According to hybrid DFT (HSE06), CKO6Re [I-4, no. 82] has a computed smallest direct gap of 6.21 eV.
According to DFT (r2SCAN), NaAcS2 [R-3m] has a ΔHf of -2.10 eV per atom.
At the a calculation of masses (PBEsol's bands fitted to HSE06's, without spin-orbit coupling) level, dimagnesium nickel tetrahydride [P-421c, no. 114] (carriers: electrons) shows a smallest principal electron effective mass (HSE06) of 0.46 m0, a HSE06 electron effective mass along the heaviest direction of 1.01 m0, a density of states effective mass for electrons mde with the HSE06 hybrid functional of 1.32 m0, an assured m*_DOS,e (HSE06) of 1.32 m0, an electron complexity factor (HSE06) of 2.5 and an assured electron Fermi-surface complexity factor Nv*K* at the HSE06 level of 2.5.
According to DFT (r2SCAN), IrSn2 [Fm-3m] has a solar absorptivity of a planar surface of 41 %, a plasmonic quality factor −ε1/ε2 at 250 nm of 0.00, a power reflection coefficient at 250 nm of 36 % and a daylight transmittance at a film thickness of 10 nm of 37 %.
At the DFT (r2SCAN) level, BrNOSm2 [P3m1, no. 156] (temperature: 300) shows a κL along the highest-κ direction at 300 K (r2SCAN, BTE) of 11.35 W/(m K), a lattice contribution to the thermal conductivity at 300 K (directional average, single isotope per element, r2SCAN + BTE) of 8.82 W/(m K), a τ_4ph⁻¹/τ_tot⁻¹ for heat-carrying modes (r2SCAN-BTE, T = 300 K) of 13 % and a MFP below which phonons contribute 50% of κ_lat at 300 K (r²SCAN, BTE) of 33.9 nm.
At the DFT-PBEsol level, HfTiTc [I4mm] shows a crystal density of 10.69 g/cm^3 and a D(EF) of 1.16 per eV per atom.
According to DFT (r2SCAN), Mg2Mn3S2Se3 [I4/mmm, no. 139] has a mean atomic volume of 19.1 Å³/atom.
According to DFT (r2SCAN), stishovite (SiO2) [P42/mnm] has a computed smallest direct gap of 6.51 eV. In experiments on it, the optical gap is 8.75 eV (single crystal, 290 K, optical absorption threshold).
At the DFT (r2SCAN) level, RuY2 [Pnma, no. 62] shows a ΔHf of -0.28 eV per atom.
At the phonons alone in PBEsol, at 300 K level, S2ThY [P4/mmm, no. 123] shows an electron mean free path at 300 K of 9.2 nm.
At the r²SCAN+rVV10 level, InTe [F-43m] shows a ratio of the second-largest to the largest principal plasma energy of 1.
According to hybrid DFT (HSE06), Cl6LuScY2 [Cm, no. 8] has a computed smallest direct gap of 1.34 eV.
According to DFT (r2SCAN), wurtzite magnesium monosulfide has a crystal density of 2.06 g/cm^3, an E_compound − E_competing phases of 23 meV/atom and an E_coh per atom of 3.99 eV per atom. Measurements on MgS (Fm-3m) find a density of 2.66 g/cm³ (calculated from X-ray cell) and a cohesive energy of 4 eV per atom (from formation heats).
According to DFT (r2SCAN), silicon(IV) sulfide [P-4m2, no. 115] has an energy separation between the highest and second-highest valence bands at the VBM k-point of 1.80 eV, a minimum direct CB1–CB2 splitting near the CBM of 0.50 eV and a minimum splitting between the top two valence bands near the VBM of 1.67 eV.
At the hybrid DFT (HSE06) level, BiLiSe2 [I41/amd, no. 141] shows a computed smallest direct gap of 0.99 eV.
According to DFT (r2SCAN), KNb3O7 [Pmmm, no. 47] has a mean atomic volume of 12.2 Å³/atom.
At the DFT (r2SCAN) level, CsLuO2 [P63/mmc, no. 194] (temperature: 300) shows a κL along the highest-κ direction at 300 K (r2SCAN, BTE) of 9.44 W/(m K), a minimum principal component of κph(300 K) from the BTE at the r²SCAN level of 5.62 W/(m K), a ratio of largest to smallest principal lattice thermal conductivity at 300 K from the phonon Boltzmann equation at the r²SCAN level of 1.68, a lattice contribution to the thermal conductivity at 300 K (directional average, single isotope per element, r2SCAN + BTE) of 8.17 W/(m K), a mean fractional phonon linewidth at T = 300 K from r²SCAN Boltzmann transport calculations of 2.6 % and a MFP below which phonons contribute 50% of κ_lat at 300 K (r²SCAN, BTE) of 24.0 nm.
At the DFT (r2SCAN) level, B2CPt2Th [I4/mmm, no. 139] shows a computed band gap Eg of 0.00 eV. Measurements on it find a band gap of 0 eV (LuNi2B2C type, a metal, no gap).
According to HSE06+D3, beryllium telluride [P4/nmm, no. 129] has a total magnetic moment per atom of 0.00 μ_B/atom.
According to r²SCAN+rVV10, SbTeYZn [P3m1, no. 156] has a mean atomic volume of 30.4 Å³/atom.
According to DFT (r2SCAN), CdSc2Se4 [Fd-3m] has a r2SCAN high-frequency relative permittivity of 7.62.
According to DFT (r2SCAN), LiO4SiY [Pna21, no. 33] has a computed band gap Eg of 5.56 eV.
At the r²SCAN, for the best-conducting or the mean polarisation level, Zr2AuH2 [I4/mmm] (remark: above a zero of ε1 at 1.87 eV that is too damped to count) shows an energy of the first plasmon for the polarisation of highest conductivity or averaged over polarisations of 13.46 eV.
According to DFT (r2SCAN), InPt4SiZn [P4/mmm, no. 123] has a crystal density of 14.94 g/cm^3, an E_compound − E_competing phases of 80 meV/atom, an E_coh per atom of 5.07 eV per atom and a D(EF) of 0.23 per eV per atom.